Computed values

compound & symmetry & case & method & remark & result & experiment \\
\hline
Zn7S5Se2 & R3m & - & Stillinger-Weber (force field) & - & lowest Γ-point phonon frequency excluding acoustic modes (imaginary reported as negative) 34.63 cm^-1 & - \\
Pt$_3$NiGeSi$_3$ & Pm & - & r²SCAN & - & average of the 10 shortest interatomic distances from the Ni site 2.596 Å & - \\
Li2MgIn & Fm-3m & - & PBEsol+D3(BJ) & - & volume per atom 16.8 Å³ per atom & - \\
ZnCu$_2$ & I4/mmm & under biaxial strain of +2% in the (001) plane, other dimensions fixed & PET-MAD-S 1.6 (machine-learned potential) & - & strain energy E$_s$ 7.040 meV atom⁻¹; avg. in-plane stress (+ = tension) 4.426 GPa & - \\
BaPbTi$_2$O$_6$ & P4/mmm & -1% biaxial strain parallel to (110) & GGA-PBEsol & - & strain energy E$_s$ 3.107 meV atom⁻¹; avg. in-plane stress (+ = tension) -3.863 GPa & - \\
Co$_2$NiSi$_6$ & P$\bar{3}$m1 & -0.5% biaxial strain parallel to (0001) & GFN1-xTB (tight binding) & - & volume per atom 13.9 Å³ per atom & - \\
Bi2Pd & I4/mmm & -2.4% biaxial strain in the (001) plane & PBE+D3(BJ) & - & a 3.293 Å; cell length c 13.07 Å; ρ$_{calc}$ 12.29 g/cm^3; avg. NN distance r$_{NN}$ 2.960 Å; shortest Pd nearest-neighbour distance 2.960 Å; longest Pd–neighbour distance in the first coordination sphere 2.960 Å & unstrained Bi2Pd (I4/mmm): a = 3.37, c = 12.96 Å (powder X-ray diffraction); unstrained Bi2Pd (β, I4/mmm): density 11.87 g/cm³ (X-ray density) \\
ScAuGe & P4/nmm & - & WC & doubtful: it includes the strain energy of another functional's geometry & relative energy vs. F$\bar{4}$3m ordering 353.5 meV atom⁻¹ & - \\
ordered In$_{0.5}$Al$_{0.5}$As$_{0.5}$Sb$_{0.5}$ & Pmm2 & ε_[001] = +3.6%, uniaxial & PBE+D3(BJ) & - & strain energy E$_s$ 5.586 meV atom⁻¹; uniaxial stress (tension positive) 1.887 GPa & - \\
ordered CsBaCl$_{1.5}$Br$_{1.5}$ & Pmm2 & in the unit cell of Cs$_2$Pb$_2$Cl$_3$Br$_3$ & optB88-vdW & doubtful & hole effective mass m$_h$* harmonically averaged over directions 1.160 m0 & - \\
HfO2 & Pca21 & +1% biaxial strain in the (001) plane & GGA-PBEsol & - & longest Hf–neighbour distance in the first coordination sphere 2.242 Å; strain component in the direction normal to (001) -0.627 % & - \\
tetragonal ZrOS & - & ε_[110] = -3%, uniaxial & LDA & - & volume per atom 13.1 Å³ per atom & unstrained ZrOS (P213): volume 15.40 Å³/atom (diffraction) \\
LaScS$_3$ & P3m1 & - & SevenNet-l3i5 (machine-learned potential) & doubtful: it relaxed to a cell whose proportions differ from the given one's by over 8% & ΔH$_f$ -1.90 eV per atom & - \\
wurtzite AlSb & - & - & GGA-PBE & doubtful & static dielectric constant ε$_0$ 13.0 & AlSb (F-43m): static permittivity 11 (300 K) \\
CsPbClI$_2$ & Pmmm & - & PET-OMAD-S (machine-learned potential) & - & ΔH$_f$ -1.25 eV per atom & - \\
Cr$_2$As & P4/nmm & +1% biaxial strain parallel to (001) & PET-OMat-S (machine-learned potential) & - & strain energy E$_s$ 1.781 meV atom⁻¹; avg. in-plane stress (+ = tension) 1.957 GPa & - \\
Nb$_4$N$_2$O & P$\bar{6}$m2 & - & MS2 & - & average DOS within approximately ±0.2 eV of the Fermi level 0.446 states/eV per atom & - \\
tetragonal perovskite BaTiO$_3$ & - & ε_[100] = -2%, uniaxial & GLLB-SC & - & calculated minimum direct band gap 4.250 eV & unstrained BaTiO3 (tetragonal, P4mm): smallest direct gap 3.13 eV (single crystal, 298 K, from k^2 extrapolation, optical absorption edge) \\
Hf2ZrTiO8 & Pm & -3.6% uniaxial strain along [001], other dimensions held & GGA-PBEsol & - & calculated minimum direct band gap 3.062 eV & - \\
ordered Hf$_{0.25}$Zr$_{0.25}$Ti$_{0.5}$O$_2$ & Cm & - & PET-MAD-S 1.6 (machine-learned potential) & - & volume per atom 13.3 Å³ per atom & - \\
Li2NiIn & F-43m & - & GGA-PBEsol & - & calculated energy gap 0.00 eV & - \\
MoSiC$_2$ & P6$_3$mc & - & GGA-PBEsol & - & volume per atom 11.5 Å³ per atom & - \\
ordered CoGa$_{0.5}$Al$_{0.5}$ & P4/mmm & under biaxial strain of +1.6% in the (100) plane, other dimensions fixed & GGA-PBE & - & calculated energy gap 0.00 eV & - \\
ZrN & P6$_3$/mmc & ε_[0001] = +1%, uniaxial & r²SCAN & without LO-TO splitting & highest phonon wavenumber at q = 0 (without LO–TO splitting) 454 cm^-1 & - \\